Computed values

Formula & Space group & System & Theory & Remark & Result & experiment \\
\hline
HfTaS2Se2 & P2/m & - & rVV10 & - & mean atomic volume 23 A^3/atom & - \\
Cd2Zn4S2TeSe3 & C2 & on the lattice of Mg2Zn4S2TeSe3 & DFT (PBEsol) & - & lowest optical-branch frequency at the BZ center (negative for an imaginary mode) 48.62 cm-1 & - \\
L12 Ni$_{3}$Fe & Pm-3m & -3% uniaxial strain along [110] & r2SCAN+rVV10 & - & mean atomic volume 11 A^3/atom & unstrained Ni3Fe (Pm-3m): volume = 11.14 Å³/atom (diffraction) \\
SrGa2Se2Te2 & Cccm & - & HISS & - & lowest optical-branch frequency at the BZ center (negative for an imaginary mode) 36.25 cm-1 & - \\
In$_{2}$Ga$_{2}$SSe$_{3}$ & Pm & -1% biaxial strain in the (001) plane & optB86b-vdW & - & computed minimum vertical band gap 0.840 eV & - \\
3R-tungsten disulfide & R3m & +2.4% uniaxial strain along [1-100] & r2SCAN+D3(BJ) & - & mean atomic volume 18 A^3/atom & unstrained WS2 (R3m): volume = 17.74 Å³/atom (diffraction) \\
Ta$_{2}$NbVS$_{8}$ (tantalum niobium vanadium sulfide) & Pmm2 & - & r2SCAN+D3(BJ) & - & theoretical density 5.479 g/cm^3; average nearest-neighbor distance ⟨d$_{NN}$⟩ 2.439 Å; lattice parameter a 3.305 Å; unit-cell edge length b 12.24 Å; lattice parameter c 5.711 Å; ⟨d⟩ from the Nb site to its 6 NNs 2.473 Å & - \\
ReSn4 & I4/mmm & - & optB86b-vdW & doubtful: it includes the strain energy of another functional's geometry & E$_{f}$ 0.2 eV per atom & - \\
hexagonal Sb$_{2}$Te & - & +3% biaxial strain in the (0001) plane, other dimensions held & rVV10 & without LO-TO splitting & highest-frequency Γ mode without LO–TO splitting 153 cm-1 & Sb2Te (P-3m1): highest zone-centre phonon = 162 cm⁻¹ (film, Raman at room temperature) \\
SrCr2C2 & I4/mmm & +0.5% biaxial strain in the (001) plane & r2SCAN meta-GGA & - & lowest optical-branch frequency at the BZ center (negative for an imaginary mode) 74.37 cm-1 & - \\
MgCuO2 & Cmme, No. 67 & -1.5% [010] uniaxial strain & PBEsol+DMFT & - & maximum long-time d-shell magnetic moment in the paramagnetic phase 0.862 Bohr magnetons; highest instantaneous on-site magnetic moment of the d electrons 0.937 Bohr magnetons & - \\
Rb$_{2}$TiCl$_{4}$Br$_{2}$ & I4/mmm & - & r2SCAN+rVV10 & doubtful & average electron effective mass 2.15 m₀ & - \\
AlGa3N4 & Pm-3m & - & r2SCAN meta-GGA & - & mean atomic volume 9 A^3/atom & - \\
AuInAg$_{2}$ intermetallic & P4mm & - & DFT-LDA & - & computed E$_{gap}$ 0.0 eV & - \\
Al3BP3As & Pmm2 & +0.75% biaxial strain in the (001) plane & HSE06 hybrid DFT & - & computed E$_{gap}$ 1.5 eV & - \\
RbHgAlF$_{6}$ (rubidium mercury aluminum fluoride) & P312 & on the lattice of RbHgGaF6 & DFT (PBEsol) & - & lowest optical-branch frequency at the BZ center (negative for an imaginary mode) 59.01 cm-1 & - \\